First-principles data

We ran PET-OMat-S (machine-learned potential) on tetragonal Mn2Sb (space group P4/nmm) and found that its volume is 16.8 Å3/atom. When Mn2Sb (P4/nmm) is measured, the volume is 18.17 Å³/atom (diffraction). When Pb3Se2Te (space group P-3m1, trigonal) is calculated with PET-OMat-S (machine-learned potential), the volume is 31.8 Å3/atom. We ran PBEsol on WTiGe2 (space group Pmm2, orthorhombic) (-1.5% axial strain in the [001] direction) and found that its volume is 15.3 Å3/atom. We ran PBEsol on Pd3AgCuIn (space group P-6m2, hexagonal) (pressurized to 2.5 GPa) and found that its volume is 15.2 Å3/atom. When ZnHg3S3Te (space group Pmm2, orthorhombic) is calculated with MACE-MPA-0 (machine-learned potential), the volume is 22.6 Å3/atom. When ordered Sn0.875Ge0.125 (space group P-43m, cubic) (biaxial ε_∥ = -0.75%, (110) plane) is calculated with GFN1-xTB (tight binding), the volume is 32.4 Å3/atom. We ran PBEsol on cubic lead(II) zirconate and found that its volume is 14.2 Å3/atom. Measurements on PbZrO3 (Pbam) find a volume of 14.25 Å³/atom (300 K, diffraction). When ordered In0.5Al0.5Sb (space group P-4m2, tetragonal) (biaxial ε_∥ = +1%, (110) plane) is calculated with MACE-MPA-0 (machine-learned potential), the volume is 33.1 Å3/atom. We ran PBEsol on SnNb3Ge4 (space group Pmm2) and found that its volume is 19.9 Å3/atom. When MoSi (space group P2_13, cubic) is calculated with PBE, the volume is 14.5 Å3/atom. When PtCd (space group R-3m, rhombohedral) is calculated with CHGNet 0.3.0 (machine-learned potential), the volume is 17.7 Å3/atom. When HfTiSi4 (space group Amm2) (-1.5% biaxial strain in the (010) plane) is calculated with PBE, the volume is 15.1 Å3/atom. We ran r2SCAN+D3(BJ) on ordered InSe0.5S0.5 (space group P-3m1, trigonal) and found that its volume is 27.9 Å3/atom. When In6SbAs5 (space group P3m1) (-2% uniaxial strain along [0001]) is calculated with PBEsol, the volume is 28.9 Å3/atom. When TiCoCu2 (space group P4mm, tetragonal) (biaxial ε_∥ = +1%, (001) plane) is calculated with PBE, the volume is 12.8 Å3/atom. We ran PBEsol on MnFePd6 (space group P4/mmm, tetragonal) (biaxial ε_∥ = -0.75%, (001) plane) and found that its volume is 14.0 Å3/atom.